Computed values

compound; symmetry; case; functional; ionization potential [eV]; experiment
(20-23) NiAs-type manganese telluride surface; -; -; r2SCAN+rVV10; 4.79; MnTe (P63mc): ionisation energy 5 eV (film, UPS work function plus XPS valence-band maximum)
(110) KTh2Si6N11 surface; P4bm; -; DFT (r2SCAN); 3.12; -
(0001) zirconium selenite surface; R-3; -; r2SCAN+rVV10; 6.05; -
(10-10) Li6BeO4 surface; P6_3mc; -; DFT (r2SCAN); 4.00; -
(110) LaBN2 surface; Cmc2_1; -; r2SCAN+rVV10; 5.08; -
(11-24) NiAs-type manganese selenide surface; P6_3/mmc; -; DFT (r2SCAN); 5.02; -
orthorhombic Ba2SiO4; Pnma; (001) surface; DFT (r2SCAN); 3.93; -
(100) LaNiBi surface; F-43m; no spin; DFT (r2SCAN); 3.45; -
(0001) Cs2NaPt3RhTe6 surface; R-3m; -; r2SCAN+rVV10; 2.80; -
(10-14) Cu2Mg2CdTe4 surface; P-3m1; -; r2SCAN+rVV10; 4.50; -
(20-1) Ag3Cu8AuO6 surface; C2/m; -; r2SCAN+U; 5.56; -
(10-1) monoclinic lanthanum oxyorthosilicate surface; -; -; DFT (r2SCAN); 6.00; -
(110) CsRbCdSnTe4 surface; I222; -; r2SCAN+rVV10; 3.40; -
(110) Ag3Ge2Si3P6 surface; I-43m; -; r2SCAN+rVV10; 5.29; -
(110) LaScP2O2N4 surface; C2/c; -; DFT (r2SCAN); 5.56; -
(10-1) Zn3Be2S5 surface; P2_1; -; DFT (r2SCAN); 6.65; -